Crystal & Space group & Case & Functional & Remark & Result & experimental value \\
\hline
orthorhombic Fe3 Ti13 & Amm2 & - & MACE-MPA-0 (machine-learned potential) & without LO-TO splitting & highest Γ-point phonon frequency 250 cm-1 & - \\
monoclinic Cu2 La3 Li4 & C2/m & - & r²SCAN+SOC & doubtful: it includes the strain energy of another functional's geometry & ΔHf 0.02 eV per atom & - \\
trigonal Bi2 Ge1 N2 O2 & P-3m1 & - & HSE06 & - & photon energy at which the absorption coefficient reaches 10 μm⁻¹ 2.883 eV; reflectance at 589 nm 25.24 %; refractive index at a wavelength of 589 nm 3.016; 589 nm extinction coefficient 0.087; refractive index at a wavelength of 193 nm 1.968; 193 nm extinction coefficient 1.846 & - \\
Pd5Al & Cmmm & - & r2SCAN & doubtful: the average over energy may be far from the value at the Fermi level itself, and can even change the other way & electronic density of states near the Fermi level (within about 0.2 eV) 0.819 states/eV per atom & - \\
orthorhombic C3H3BrO2 & Cmc2_1 & at 3 GPa & rVV10 & doubtful & electron band mass 2.34 m₀ & - \\
tetragonal Cu2 Mg2 Sr1 & I4/mmm & - & PET-OMat-S (machine-learned potential) & without LO-TO splitting & highest Γ-point phonon frequency 247 cm-1 & - \\
ε1-copper germanide & - & - & r2SCAN & - & volume per atom 12.4 Å3/atom & - \\
trigonal Au1 Sb1 Sn1 & P3m1 & - & PET-OMAD-S (machine-learned potential) & - & ΔHf -0.08 eV per atom & - \\
triclinic C6H8N10O10 & P-1 & +1% biaxial strain in the (001) plane & PET-OMAD-S+D3(BJ) (machine-learned potential) & - & volume per atom 10.0 Å3/atom & unstrained C6H8N10O10 (P-1): volume 10.11 Å³/atom (173 K, diffraction) \\
tetragonal Au3 Ni4 & I4/mmm & - & r2SCAN & doubtful & volume per atom 13.6 Å3/atom & - \\
tetragonal Ag1 I4 Li2 Na1 & I-42m & - & PET-MAD-S 1.6+D3(BJ) (machine-learned potential) & - & volume per atom 34.8 Å3/atom & - \\
monoclinic Ba2 Mg4 Ni1 Pt1 & Pm & - & PBEsol & - & calculated bandgap energy 0.00 eV & - \\